Task: estimate the GW (G0W0 from PBEsol) result for rutile germanium dioxide.
Answer: calculated smallest direct gap 3.666 eV
Experiment gives it a band gap of 4.6 eV (rutile).

Q: What does SevenNet-l3i5 (machine-learned potential) give for Sr₃HfSnO₇ (space group I4mm)?
A: The lowest optical phonon at the zone centre (negative if imaginary) is 47.60 cm⁻¹.

Q: What does MACE-MPA-0 (machine-learned potential) give for V2SeS (space group P-6m2) (remark: not the ground state; doubtful: it relaxed to a cell whose proportions differ from the given one's by over 8%)?
A: The elastic constant C44 is 108.1 GPa.

Task: estimate the PBE result for rock-salt lithium hydride (ε_[110] = +1.5%, uniaxial) (remark: without LO-TO splitting).
Answer: top optical phonon 610 cm⁻¹
In the lab, unstrained LiH (Fm-3m) shows a highest zone-centre phonon of 592.4 cm⁻¹.